Computed values

We ran revPBE on rhombohedral SrCaRh3O8 in R3m and found that its net spin moment is 0.1 μB per atom.
When Pb2TiSnO6 in P4/mmm is calculated with SevenNet-0 (machine-learned potential) (remark: without LO-TO splitting), the top zone-centre optical mode is 715 1/cm.
When hexagonal LaRu3Si2 in P6/mmm (uniaxially strained by +3% along [0001]) is calculated with MACE-MPA-0 (machine-learned potential), the volume per atom is 17 Å^3/atom. Experiment gives unstrained LaRu3Si2 (P63/m) a volume of 16.55 Å³/atom (diffraction).
We ran MACE-MPA-0 (machine-learned potential) on orthorhombic In3PSb2 in Cmmm (remark: doubtful: the cell's symmetry or starting geometry may have kept it from a lower structure) and found that its ΔE_f is 0.1 eV/atom.
We ran GGA-PBE on trigonal SnGe4Si in P3m1 (remark: without LO-TO splitting) and found that its top zone-centre optical mode is 365 1/cm.
We ran PBE+D3(BJ) on Cd2SeSO8 in Amm2 (+1.6% biaxial strain in the (001) plane) and found that its effective mass of electrons is 0.41 m₀.
When tetragonal Mn6Zn2BN in P4/mmm is calculated with GGA-PBE, the unit-cell parameter a is 3.917 angstrom, the cell length c is 7.651 angstrom, the mass density is 6.864 g cm⁻³ and the mean nearest-neighbor separation is 2.079 angstrom.
We ran AM05 on trigonal InGaAlAs3 in P3m1 and found that its volume per atom is 25 Å^3/atom.
We ran PET-OMat-S+D3(BJ) (machine-learned potential) on Se in P3121 and found that its volume per atom is 25 Å^3/atom. Measurements on it find a volume of 27.26 Å³/atom (diffraction).
We ran PBE+D4 on rhombohedral lithium aluminate in R3m (under 4.5 GPa) and found that its calculated electronic band gap is 5.6 eV.
We ran rev-vdW-DF2 on hexagonal NbMoTe4 in P-6m2 and found that its volume per atom is 26 Å^3/atom.
We ran PBE+U on tetragonal La2TiMnO6 in P4/mmm and found that its DOS near E_F (about ±0.2 eV) is 0.305 states/eV per atom, its electron spin polarization in an energy window around E_F is -18.60 % and its maximum site-projected spin moment is 4.071 μB.
We ran GGA-PBEsol on rhombohedral InGaO3 in R32 and found that its volume per atom is 11 Å^3/atom. When InGaO3 (P63/mmc) is measured, the volume is 11.42 Å³/atom (diffraction).
We ran GGA-PBEsol on tetragonal BaCdW2O8 in I-4 and found that its ΔE_f is -2.2 eV/atom.
We ran optB86b-vdW on rhombohedral Fe4GeSi3 in R3 (remark: doubtful: it includes the strain energy of another functional's geometry) and found that its ΔE_f is -0.4 eV/atom.
We ran HSE06@PBE on CdAlS2Cl in P2/m (at 3 GPa) and found that its calculated electronic band gap is 2.4 eV.
We ran GGA-PBE on hcp titanium and found that its Θ_D (elastic) is 406.2 K. In experiments on it, the Debye temperature is 420 K (low-temperature value).
We ran MEAM (force field) on rhombohedral silicon carbide in R-3m (+1.6% strain along the [11-20] axis, no transverse cell relaxation) and found that its minimum optical phonon frequency ω_min at the Γ point (imaginary modes negative) is 323.6 1/cm.
We ran PET-OMAD-S (machine-learned potential) on monoclinic tungsten trioxide in P2_1/c and found that its volume per atom is 14 Å^3/atom. In the lab, it shows a volume of 13.24 Å³/atom (diffraction).
When triclinic HfZr3O8 in P1 (uniaxially strained by -3% along [001]) is calculated with MACE-MPA-0+D3(BJ) (machine-learned potential), the volume per atom is 12 Å^3/atom.
We ran GFN1-xTB (tight binding) on trigonal GeSi3 in P3m1 (uniaxially strained by -1.6% along [0001]) (remark: without LO-TO splitting) and found that its top zone-centre optical mode is 448 1/cm. As measured, Si0.75Ge0.25 (diamond-type random alloy, Fd-3m) has a highest zone-centre phonon of 502 cm⁻¹ (film, 300 K, Raman scattering).
When monoclinic NbSiC2 in Pm is calculated with PET-OMAD-S (machine-learned potential), the minimum optical phonon frequency ω_min at the Γ point (imaginary modes negative) is 70.98 1/cm.
When orthorhombic Ru2Cl5Br in Amm2 (ε_biax = +3% in the (001) plane, all other strains zero) is calculated with rev-vdW-DF2, the calculated electronic band gap is 0.0 eV.
When hexagonal TiTaSi2 in P-6m2 (uniaxially strained by +2.4% along [001]) is calculated with r²SCAN, the DOS near E_F (about ±0.2 eV) is 0.440 states/eV per atom, the mean magnitude of the group velocity on the Fermi surface is 6.339 10⁵ m/s and the stress along the uniaxial loading direction (positive for tension) is 1.524 GPa.
We ran GGA-PBE on tetragonal FePt2Ni in P4/mmm (under 4.5 GPa) and found that its DOS near E_F (about ±0.2 eV) is 0.843 states/eV per atom, its mean magnitude of the group velocity on the Fermi surface is 3.459 10⁵ m/s, its electron spin polarization in an energy window around E_F is -55.13 %, its maximum site-projected spin moment is 3.148 μB, its Drude ħω_p (rms average over x, y and z) is 5.983 eV and its ħω_p,ab is 6.112 eV.
We ran GGA-PBE on orthorhombic SrCaTi2O6 in Cmcm ((001) plane strained biaxially by +1%) and found that its unit-cell parameter a is 7.865 angstrom, its b-axis length is 7.876 angstrom, its cell length c is 7.756 angstrom, its mass density is 4.416 g cm⁻³, its mean nearest-neighbor separation is 2.091 angstrom and its minimum distance from O to its nearest neighbors is 1.967 angstrom.
We ran r²SCAN on stishovite (silica) in P4_2/mnm (under 5 GPa) and found that its c33 is 794.2 GPa and its c44 is 267.4 GPa. Experiment gives SiO2 (stishovite (rutile structure), P42/mnm) at ambient pressure a C33 of 776 GPa (298 K) and a C44 of 252 GPa (298 K).
When monoclinic Ti2MoFe in P2/m (uniaxially strained by +1% along [001]) is calculated with GGA-PBE, the unit-cell parameter a is 2.756 angstrom, the b-axis length is 4.125 angstrom, the cell length c is 5.192 angstrom, the mass density is 7.032 g cm⁻³, the mean nearest-neighbor separation is 2.568 angstrom and the minimum distance from Mo to its nearest neighbors is 2.607 angstrom.
When monoclinic TiTaNbO6 in C2/m is calculated with SevenNet-0 (machine-learned potential), the G_VRH is 70.22 GPa, the Hill-averaged Young's modulus is 188.4 GPa, the Hill-averaged Poisson ratio is 0.341, the polycrystalline longitudinal elastic wave velocity v_l is 6.685 km s⁻¹, the S-wave velocity of the polycrystalline material is 3.280 km s⁻¹ and the Θ_D (elastic) is 481.6 K.
When tetragonal iron in I4/mmm ((110) plane strained biaxially by -2.4%) is calculated with GGA-PBE, the unit-cell parameter a is 2.421 angstrom, the cell length c is 3.592 angstrom, the mass density is 8.819 g cm⁻³, the mean nearest-neighbor separation is 2.421 angstrom, the minimum distance from Fe to its nearest neighbors is 2.421 angstrom and the longest Fe bond length in the first coordination shell is 2.510 angstrom. Experimentally, unstrained Fe (cubic) has a density of 7874 kg/m³ (298 K).
When monoclinic KAlV3O8 in Cm is calculated with PBE+U, the calculated k-mesh bandgap (can be wider than the actual bandgap, values under 0.1 eV given as 0) is 0.86 eV.
When a 2D sheet of W2SSe3 is calculated with GGA-PBEsol, the calculated min. direct gap is 1.692 eV.